First-principles data

| Compound | Symmetry | System | Functional | Remark | Result | measured |
|---|---|---|---|---|---|---|
| ordered Cd0.25Zn0.75Te | P3m1, no. 156 | ε_[0001] = +1.5%, uniaxial | PBE | - | E_strain 1.487 meV/atom; axial stress under uniaxial loading (tensile positive) 1.077 GPa | - |
| M'-type YTaO4 | - | - | RPBE | doubtful: it includes the strain energy of another functional's geometry | formation energy -3.07 eV/atom | formation enthalpy = -2067 kJ/mol (M' monoclinic, powder, 298 K, oxide melt solution calorimetry with literature oxide enthalpies) |
| ordered Ge0.75Si0.25O2 | P2/m, no. 10 | biaxially strained by +1% in the (100) plane | PBE | - | calculated energy gap 1.62 eV | - |
| Pb3SSe2 | C2/m, no. 12 | +3.6% biaxial (001) strain at constant perpendicular cell length | HSEsol | - | calculated minimum vertical band gap 0.939 eV | - |
| ordered Hf0.375Ti0.625N | Pmmm, no. 47 | ε_[100] = -0.8%, uniaxial | PBE | - | calculated energy gap 0.00 eV | - |
| HfPtS4 | P2/m, no. 10 | - | r2SCAN+rVV10 | - | electron effective mass 0.45 m0 | - |
| BiSbS3 | C2, no. 5 | biaxially strained by +1.2% in the (100) plane | PBE | - | distance from Bi to its farthest first-shell neighbor 2.642 Å; lattice strain perpendicular to the (100) planes -0.733 % | - |
| Hf3Ge3N8 | R3 | - | r2SCAN+rVV10 | - | volume per atom 13.2 Å^3/atom | - |
| K6S2HCl | C2, no. 5 | - | PBE+D4 | doubtful: it includes the strain energy of another functional's geometry | formation energy -0.95 eV/atom | - |
| ordered In0.625Al0.375P0.875As0.125 | Cm, no. 8 | biaxially strained by -1.5% in the (001) plane | GLLB-SC | - | calculated energy gap 2.36 eV | - |
| PdNi3Ge4 | Pm | -2.25% uniaxial strain along [001] | r²SCAN | - | calculated energy gap 0.00 eV | - |
| BiTaO4 | Cmmm | - | LAK | doubtful: it includes the strain energy of another functional's geometry | formation energy -2.34 eV/atom | - |